Computed values

| formula | space group | system | measured | theory | calculated band gap [eV] |
|---|---|---|---|---|---|
| 4H-SnS2 | P63mc | sheet, 2 layers | bulk SnS2 (4-layer polytype, P63mc): band gap 2.22 eV (optical absorption) | HSE06@PBE | 2.23 |
| Ag2Al3 | - | (001) film, about 10 Å thick (on the ordered crystal's own axes), with In for the outermost Al | - | PBE | 0.00 |
| InBr | Cmcm, no. 63 | 2D slab, N = 2 layers | bulk InBr (Cmcm): band gap 2.13 eV (single crystal, 2 K, wavelength-modulated absorption) | HSE06@PBE | 1.91 |
| BaSr2Si6N2O12 | P-3, no. 147 | - | - | PBEsol | 4.65 |
| InSbSeTe2 | - | 2D slab | - | HSE06 | 0.98 |
| Cd2HfSnO6 | Cm | - | - | PBEsol | 1.49 |
| Fe2Co4Ni | - | (100) surface slab, thickness: approx. 10 Å, indexing: ordered cell | - | PBEsol | 0.00 |
| SbVSe4 | Imma, no. 74 | - | - | PBE | 0.00 |